{"formula": "ScTiNi4", "sg": "F-43m", "xc": "DFT (PBEsol)", "calculated E_gap [eV]": 0.0}
{"formula": "MgZr3Pt2CuAl2", "sg": "Amm2", "xc": "HSEsol", "calculated E_gap [eV]": 0.0}
{"formula": "Au2GeSe3", "sg": "Imm2", "xc": "HSE12s+SOC", "calculated E_gap [eV]": 0.0}
{"formula": "BaCa5Sr3Mg3", "sg": "Cmm2", "xc": "r2SCAN meta-GGA", "calculated E_gap [eV]": 0.0}
{"formula": "NaScRuH6", "sg": "F-43m", "case": "on the lattice of NaYRuH6", "xc": "evGW0@r²SCAN", "calculated E_gap [eV]": 3.7}
{"formula": "BaSrAg2As2", "sg": "P-3m1", "xc": "HSE06 hybrid DFT", "calculated E_gap [eV]": 0.5}
{"formula": "Si3Ge2Sn", "sg": "P3m1", "xc": "rSCAN", "calculated E_gap [eV]": 0.2}
{"formula": "CsH2I", "sg": "Pmmn", "case": "+1.6% biaxial strain in the (001) plane", "xc": "DFT (PBEsol)", "calculated E_gap [eV]": 4.3}
{"formula": "GeS2", "sg": "Cmc21", "xc": "HSE06 hybrid DFT", "calculated E_gap [eV]": 1.3, "experiment": "GeS2 (amorphous): optical gap = 3.07 eV (298 K, Tauc gap)"}
{"formula": "Hf3Ru2Cu", "sg": "P4/mmm", "xc": "SG4", "calculated E_gap [eV]": 0.0}
{"formula": "AgInGeSe4", "sg": "I-4", "xc": "r2SCAN meta-GGA", "calculated E_gap [eV]": 1.4, "experiment": "AgInGeSe4 (tetragonal): band gap = 1.58 eV"}
{"formula": "Al8P4As3Sb", "sg": "P3m1", "case": "-0.75% uniaxial strain along [11-20]", "xc": "HLE17", "calculated E_gap [eV]": 1.1}
{"formula": "Mg2AsH", "sg": "R-3m", "xc": "HSE12", "calculated E_gap [eV]": 2.7}
{"formula": "Ag3AuSn2", "sg": "P-3m1", "xc": "DFT (PBEsol)", "calculated E_gap [eV]": 0.0}
{"formula": "MoIr5", "sg": "Cmmm", "case": "at 8 GPa", "xc": "HSE12s", "calculated E_gap [eV]": 0.0}
{"formula": "Zr2Sn2PtS10", "sg": "P-3m1", "case": "at 1.5 GPa", "xc": "RS-DDH", "calculated E_gap [eV]": 1.1}
{"formula": "BaFeRhP2", "sg": "I-4m2", "case": "+1% uniaxial strain along [001], other dimensions held", "xc": "PBEsol+DMFT", "calculated E_gap [eV]": 0.0}
{"formula": "YSAt", "sg": "P21/m", "xc": "r²SCAN+D3(BJ)+SOC", "calculated E_gap [eV]": 2.1}
{"formula": "P", "sg": "P2/m", "case": "+1% uniaxial strain along [010], other dimensions held", "xc": "DFT-LDA", "calculated E_gap [eV]": 0.0, "experiment": "unstrained P (black phosphorus): band gap = 0.3 eV (layered)"}
{"formula": "Zn2SSe", "sg": "R3m", "xc": "HSE06 hybrid DFT", "calculated E_gap [eV]": 2.6}
{"formula": "Ga8As7Sb", "sg": "P-4m2", "xc": "r2SCAN meta-GGA", "calculated E_gap [eV]": 0.7}
{"formula": "SnGe", "sg": "P3m1", "case": "at 1.5 GPa", "xc": "HSE06 hybrid DFT", "calculated E_gap [eV]": 0.0}
{"formula": "SrYZn", "sg": "P4/nmm", "xc": "HSE06 hybrid DFT", "calculated E_gap [eV]": 0.0}
{"formula": "ScHfCo4", "sg": "F-43m", "xc": "HSE06 hybrid DFT", "calculated E_gap [eV]": 0.0}
{"formula": "NaSbS2", "sg": "C2/c", "xc": "WC", "calculated E_gap [eV]": 0.4, "experiment": "optical gap = 1.73 eV (at room temperature, by diffuse reflectance, on a powder)"}
{"formula": "SrThBr6", "sg": "R-3", "xc": "B1WC", "calculated E_gap [eV]": 5.4}
{"formula": "Ir2Cd3", "sg": "P-3m1", "xc": "DFT (PBEsol)", "calculated E_gap [eV]": 0.0}
{"formula": "CdZnPb2As4", "sg": "I-4", "case": "on the lattice of MgZnPb2As4", "xc": "HISS", "calculated E_gap [eV]": 0.0}
{"formula": "ZrSi2Ge3", "sg": "P3m1", "xc": "r2SCAN meta-GGA", "remark": "doubtful: the gap is so narrow that the bands may be crossed or inverted", "calculated E_gap [eV]": 0.0}
{"formula": "HfZr2SiO8", "sg": "I-42m", "xc": "r²SCAN+D3(BJ)", "calculated E_gap [eV]": 4.6}
{"formula": "Sc2SiS", "sg": "R-3m", "xc": "r2SCAN meta-GGA", "calculated E_gap [eV]": 0.0}
{"formula": "1T-HfS2", "case": "+1.5% biaxial strain in the (0001) plane", "xc": "PBE0", "calculated E_gap [eV]": 2.8, "experiment": "unstrained HfS2 (P-3m1): band gap = 1.9 eV"}